Calculated properties

According to PBEsol, In4GeS3 [I4/mmm, No. 139] (under uniaxial strain of +2% in the [100] direction) has a cell volume per atom of 21.9 Å3/atom.
At the PBEsol level, NbCo2Ga [I4/mmm, No. 139] shows a cell volume per atom of 12.7 Å3/atom. In the lab, NbCo2Ga (Fm-3m) shows a volume of 13.17 Å³/atom (diffraction).
According to r2SCAN, L12 PtAu3 [Pm-3m, No. 221] has a cell volume per atom of 16.9 Å3/atom.
At the PBEsol level, Be3Zn2Se5 [R3m, No. 160] shows a cell volume per atom of 19.0 Å3/atom.
According to r²SCAN+SOC, Pt2CuZn [I4/mmm] has a cell volume per atom of 13.8 Å3/atom.
At the r2SCAN level, CsAgSe [P4/nmm, No. 129] shows a cell volume per atom of 30.9 Å3/atom.
At the PBEsol level, BiMoN3 [Cmcm, No. 63] (-3% (001) biaxial strain) shows a cell volume per atom of 13.6 Å3/atom.
According to r2SCAN, Ta2CoRh3 [P-1, No. 2] has a cell volume per atom of 14.5 Å3/atom.
At the WC level, Zn3Cu [P6_3/mmc, No. 194] shows a cell volume per atom of 12.6 Å3/atom.
At the HISS level, pyrite-type PbO2 [Pa-3, No. 205] shows a cell volume per atom of 12.2 Å3/atom. In the lab, PbO2 (P42/mnm) shows a volume of 13.87 Å³/atom (diffraction).
At the PET-MAD-S 1.6 (machine-learned potential) level, rock-salt HfN [Fm-3m] (+1.2% uniaxial strain along [111]) shows a cell volume per atom of 11.7 Å3/atom. Experimentally, unstrained HfN (Fm-3m) has a volume of 11.53 Å³/atom (diffraction).
According to mBEEF, Sn2GeSi [P3m1, No. 156] (+0.75% (11-20) biaxial strain) has a cell volume per atom of 28.1 Å3/atom.
According to HSE06, CdGa2SiAs4 [I-42m, No. 121] has a cell volume per atom of 23.5 Å3/atom.
According to PBEsol, Zr2PdSi2 [P4/mbm, No. 127] has a cell volume per atom of 16.6 Å3/atom.
At the r²SCAN+rVV10 level, Ni2AgCuIn2 [P3m1] (-3% biaxial strain in the (11-20) plane) shows a cell volume per atom of 14.4 Å3/atom.
At the PET-OMat-S (machine-learned potential) level, Ga6NP5 [Pmm2, No. 25] shows a cell volume per atom of 19.1 Å3/atom.